Simulation summary

SnCdO2 (P4/nmm, No. 129) by PET-OMat-S+D3(BJ) (machine-learned potential) -> volume per atom 16.0 A^3/atom
HfCr2N3 (I4/mmm) by LAK -> volume per atom 10.4 A^3/atom
ordered Cd0.5Zn0.5F2 (Cmmm, No. 65), P = 3 GPa by DFT-PBEsol -> volume per atom 13.0 A^3/atom
ScAlO3 (R32), R3 order with 29% unlike pairs by SevenNet-0 (machine-learned potential) -> volume per atom 10.3 A^3/atom [experiment: ScAlO3 (Pnma): volume 9.30 Å³/atom (283 K, diffraction)]
Pt3TiSi4 (Pm, No. 6), P = 3 GPa by DFT-PBE -> volume per atom 15.2 A^3/atom
TlI-type tin monosulfide by PET-MAD-S 1.6 (machine-learned potential) -> volume per atom 24.8 A^3/atom [experiment: SnS (Pnma): volume 24.31 Å³/atom (diffraction)]
Pd4ZrCaP4 (C2/m, No. 12), ε_biax = -0.5% in the (100) plane by PET-OMat-S (machine-learned potential) -> volume per atom 16.2 A^3/atom
LaSb2 (Cmce) by MACE-MPA-0 (machine-learned potential) -> volume per atom 31.0 A^3/atom
LiBiZr2S6 (Pmm2) by MACE-MPA-0+D3(BJ) (machine-learned potential) -> volume per atom 25.5 A^3/atom
NiIr5Ti4 (P4/mmm, No. 123) by MACE-MPA-0 (machine-learned potential) -> volume per atom 14.7 A^3/atom
ordered Ta2.5Nb0.5Sb (P-4m2, No. 115) by PET-OMAD-S (machine-learned potential) -> volume per atom 18.0 A^3/atom
EuNi2As2 (I4/mmm) by MACE-MPA-0 (machine-learned potential) -> volume per atom 17.0 A^3/atom
LiNiPO4 (R-3) by PET-OMat-S (machine-learned potential) -> volume per atom 11.3 A^3/atom [experiment: LiNiPO4 (Pnma): volume 9.81 Å³/atom (diffraction)]
ordered Ga1.5Al0.5O3 (R3, No. 146) by MACE-MPA-0 (machine-learned potential) -> volume per atom 9.6 A^3/atom
AlB3N3Sb (Pmm2) by revPBE+D3(BJ) -> volume per atom 16.7 A^3/atom
Ta (Im-3m), at 4.5 GPa by PET-OMat-S (machine-learned potential) -> volume per atom 17.8 A^3/atom [experiment: Ta (Im-3m) at ambient pressure: volume 18.06 Å³/atom (diffraction)]
cubic indium nitride by WC -> volume per atom 15.9 A^3/atom [experiment: InN (P63mc): volume 15.39 Å³/atom (diffraction)]
TiCa2SiO6 (P4/mmm, No. 123) by rigid-ion Morse (force field) -> volume per atom 10.5 A^3/atom [experiment: TiCa2SiO6 (Fm-3m): volume 10.17 Å³/atom (diffraction)]
α-titanium (P63/mmc, No. 194), ε_biax = +0.5% in the (0001) plane by GFN1-xTB (tight binding) -> volume per atom 18.3 A^3/atom [experiment: unstrained Ti (P63/mmc): volume 17.64 Å³/atom (diffraction)]
Si4GeSn3 (P2) by DFT-PBEsol -> volume per atom 25.3 A^3/atom
NbSiC2 (P3m1, No. 156) by DFT-PBE -> volume per atom 12.4 A^3/atom
WTeO6 (P4mm) by LDA+U -> volume per atom 13.4 A^3/atom
BAlN2 (P-4m2, No. 115) by PET-OMat-S (machine-learned potential) -> volume per atom 8.2 A^3/atom
ordered Ga0.75Al0.25P (R3m, No. 160), P = 6 GPa by DFT-PBE -> volume per atom 19.5 A^3/atom